formula	space group	functional	remark	result	expt.
CoMnF4	R-3m	r²SCAN+U	-	largest atom-resolved magnetic moment 4.38 Bohr magnetons; μ0M 0.36 T; FM stabilisation energy against the most favourable competing order -11 meV per magnetic atom	-
UCoC₂	Amm2, no. 38	r2SCAN	-	largest atom-resolved magnetic moment 1.90 Bohr magnetons; μ0M 0.00 T; abs(P(EF)) 0.0 %; FM stabilisation energy against the most favourable competing order -45 meV per magnetic atom	-
Li₃CoF₅	P1̄, no. 2	r²SCAN+U	the magnetic order is undecided	largest atom-resolved magnetic moment 2.62 Bohr magnetons; μ0M 0.39 T; FM stabilisation energy against the most favourable competing order 0.0 meV per magnetic atom	-
Sr₂MgGe₂	P4/mbm, no. 127	r2SCAN	-	largest atom-resolved magnetic moment 0.05 Bohr magnetons; μ0M 0.04 T; abs(P(EF)) 21 %	-
MgFe₂B₂	I4/mmm, no. 139	r2SCAN	-	largest atom-resolved magnetic moment 1.78 Bohr magnetons; μ0M 0.00 T; abs(P(EF)) 0.0 %; FM stabilisation energy against the most favourable competing order -45 meV per magnetic atom	-
K₂PtO	P4/mmm, no. 123	HSE06	-	largest atom-resolved magnetic moment 0.75 Bohr magnetons; μ0M 0.00 T; FM stabilisation energy against the most favourable competing order -3 meV per magnetic atom	-
BaAs	Fm-3m	r²SCAN+rVV10	the magnetic order is undecided	largest atom-resolved magnetic moment 0.61 Bohr magnetons; μ0M 0.14 T; abs(P(EF)) 70 %; FM stabilisation energy against the most favourable competing order 3 meV per magnetic atom	-
SrMnSn	P4/nmm	r²SCAN+rVV10	-	largest atom-resolved magnetic moment 4.20 Bohr magnetons; μ0M 0.00 T; FM stabilisation energy against the most favourable competing order -204 meV per magnetic atom	-
Cs2NaVCl6	Fm-3m	r²SCAN+rVV10	the magnetic order is undecided	largest atom-resolved magnetic moment 1.73 Bohr magnetons; μ0M 0.09 T; FM stabilisation energy against the most favourable competing order 1 meV per magnetic atom	-
CsCo₂Se₂	I4/mmm, no. 139	PBEsol	the magnetic order is undecided	largest atom-resolved magnetic moment 0.75 Bohr magnetons; μ0M 0.19 T; abs(P(EF)) 41 %; FM stabilisation energy against the most favourable competing order 3 meV per magnetic atom	ordered moment = 0.772 μB (single crystal, for Co, 10 K, single-crystal neutron diffraction)
ScMgRh₄Pb₂	R3̄m, no. 166	r2SCAN	-	largest atom-resolved magnetic moment 0.24 Bohr magnetons; μ0M 0.08 T; abs(P(EF)) 48 %; FM stabilisation energy against the most favourable competing order 5.5 meV per magnetic atom	-
LiMnCuGe₂	P4/nmm, no. 129	r2SCAN	-	largest atom-resolved magnetic moment 3.59 Bohr magnetons; μ0M 0.00 T; abs(P(EF)) 0.0 %; FM stabilisation energy against the most favourable competing order -155 meV per magnetic atom	-